Calculated properties

With MACE-MPA-0 (machine-learned potential), we obtain for the monoclinic Ti2FeS4 (001) surface (C2/m, no. 12) (10.0 Å slab) a surface energy γ of 1.3 J/m2.
With DFT-PBEsol, we obtain for the rhombohedral AlBN2 (11-20) surface (R3m, no. 160) (14.2 Å slab) (remark: doubtful: the cells may differ in a second way, such as a distortion that only some of them made, so their differences needn't come from the stated change) an E_vac − E_CBM of 2.5 eV.
Calculations on a (10-10)-oriented film of AlAs (≈14 Å thick, As → Sb substitution at the outermost As sites) with hybrid DFT (HSE06) yield a valence band maximum below the vacuum level of 4.8 eV.
As measured, GaS (P63/mmc) has an ionisation energy of 6.5 eV (ultraviolet photoemission in ultrahigh vacuum). Calculations on a sheet of β-GaS (P63/mmc) (4 layers) with PBE+D3(BJ) yield a valence band maximum below the vacuum level of 5.8 eV.
With DFT-PBE, we obtain for orthorhombic PdBa2O3 (Immm, no. 71) a DOS near EF (about ±0.4 eV) of 0.193 states/eV per atom.
With PET-OMat-S (machine-learned potential), we obtain for tetragonal SnCuAgNi4Sb (I-4m2, no. 119) a volume per atom of 14 Å3/atom.
With DFT (r2SCAN), we obtain for a Cs_Sr center in hexagonal Au5Sr (P6/mmm, no. 191) (doped with 16.7% cesium) a DOS near EF (about ±0.4 eV) of 0.320 states/eV per atom.
In experiments on LaOI (P4/nmm), the volume is 26.12 Å³/atom (diffraction). With vdW-DF-cx, we obtain for LaOI (P4/nmm) a volume per atom of 26 Å3/atom.
With r2SCAN+D3(BJ), we obtain for an atomically thin sheet of monoclinic BiSbSeTe2 (P2/m, no. 10) (2L) a cleavage energy Ecl of 0.3 J/m2.
With PET-MAD-S 1.6+D3(BJ) (machine-learned potential), we obtain for rhombohedral Al5InN6 (R3, no. 146) a volume per atom of 11 Å3/atom.
With SevenNet-l3i5+D3(BJ) (machine-learned potential), we obtain for the hexagonal BeF2 (10-11) surface (P6_222, no. 180) (13.3 Å slab) a surface energy γ of 0.7 J/m2.
Calculations on an atomically thin sheet of monoclinic SnGeS2Se2 (Pm, no. 6) (2L) with HSE06@PBE yield a theoretical Eg (direct) of 0.921 eV.
As measured, MnSeO4 (Cmcm) has an ordered moment of 4.76 μB (α, NiSO4 type, for Mn, 5 K, neutron diffraction). Calculations on orthorhombic MnSeO4 (Cmcm, no. 63) with r2SCAN+rVV10 (remark: not the ground state) yield a largest on-site spin moment of 4.101 μ_B.
Calculations on Pb3Si3N8 (C2) with PET-OMAD-S (machine-learned potential) yield a bulk elastic modulus of 145 GPa.
With DFT (r2SCAN), we obtain for Fe substituting for Co (site 3 of 3) in TaWCo4 (P-6m2) (12.5% Fe) a DOS near EF (about ±0.4 eV) of 1.137 states/eV per atom, a near-EF spin polarization of -23.90 %, a net spin magnetisation per cell of 13.14 μ_B and a largest on-site spin moment of 2.479 μ_B.
With DFT-PBEsol, we obtain for a neutral O_i center in rhombohedral GaScY2N4 (R3m, no. 160) (relative to the pure elements, supercell of 32 atoms) a defect formation energy of -0.2 eV.
With DFT-PBEsol, we obtain for monoclinic NiCoFe2B4 (Pm, no. 6) a unit cell dimension a of 3.940 Å, a cell length b of 2.986 Å, a unit cell dimension c of 5.208 Å and a β (conventional cell) of 90.85 °.
In the lab, bulk HgTe (F-43m) shows a band gap of 0.0 eV (300 K). With DFT-PBE, we obtain for the (110) surface of HgTe (F-43m) (6.9 Å film) a theoretical Eg (direct) of 0.811 eV.
With DFT (LDA), we obtain for the orthorhombic NiPdSi2 (010) surface (Pmn2_1, no. 31) (5.4 Å slab) an electron work function of 5.2 eV.
With HSE06@PBE, we obtain for an atomically thin sheet of rhombohedral BiSbSe3 (R3m, no. 160) (2L) a theoretical Eg (direct) of 0.700 eV.
Calculations on the rhombohedral GaInNAs (11-20) surface (R3m, no. 160) (3.6 Å slab) with DFT-PBEsol yield an E_vac − E_CBM of 4.0 eV.
With DFT-PBE, we obtain for a C_N center (site 4 of 4) in trigonal Al3GaN4 (P3m1, no. 156) (25% C doping, +3% biaxial strain in the (0001) plane) (remark: doubtful) a net spin magnetisation per cell of 0.221 μ_B and a largest on-site spin moment of 0.100 μ_B.
Calculations on a Nb_W center (next to 2 Mo and 6 W) in orthorhombic Mo2W3 (Fmmm, no. 69) (doped with 16.7% niobium) with DFT-PBEsol yield a DOS near EF (about ±0.4 eV) of 0.520 states/eV per atom.
With DFT (r2SCAN), we obtain for the orthorhombic MoTa (100) surface (Cmmm, no. 65) (11.2 Å slab) a DOS near EF (about ±0.2 eV) of 1.078 states/eV per atom.